DFT results

Task: estimate the r2SCAN+D3(BJ) result for zinc-blende GaP [No. 216].
Answer: V/N 20.3 Å³ per atom
As measured, it has a volume of 20.24 Å³/atom (diffraction).

Q: What does r²SCAN give for cubic ZnSe?
A: The calculated direct band gap is 1.873 eV.
When ZnSe (F-43m) is measured, the band gap is 2.8 eV (bulk).

Q: What does PBEsol give for ScAlP2 [P3m1] (remark: without LO-TO splitting)?
A: The highest Γ-point phonon frequency is 387 1/cm.

Task: estimate the PBEsol result for half-Heusler ScNiSb.
Answer: bulk modulus B_0 115 GPa

Task: estimate the PET-OMAD-S (machine-learned potential) result for Rh [No. 225].
Answer: V/N 13.5 Å³ per atom
Measurements on it find a volume of 13.75 Å³/atom (diffraction).

Q: What does PBEsol on HSE06 bands with spin–orbit coupling give for CuAu-ordered GaAlN2 [P-4m2] (+2.4% biaxial strain in the (001) plane) (remark: doubtful)?
A: The isotropically averaged electron mobility μ_e at room temperature is 1057 cm2/V·s, the average in-plane electron mobility at room temperature (strain plane) is 1152 cm2/V·s and the μ_n (300 K, normal to strain plane) is 868.5 cm2/V·s.
When Al0.5Ga0.5N (alloy, P63mc) is measured, the electron mobility is 74 cm²/(V s) (film, 4.4e+18 carriers per cm³, n-type, Si-In co-doped).

Q: What does HSE03 give for Al2AsSb [P-4m2]?
A: The calculated direct band gap is 1.229 eV.

Task: estimate the PET-MAD-S 1.6 (machine-learned potential) result for CrB-type CaSi (P = 4 GPa).
Answer: V/N 22.2 Å³ per atom
Experimentally, CaSi (Cmcm) at ambient pressure has a volume of 24.22 Å³/atom (diffraction).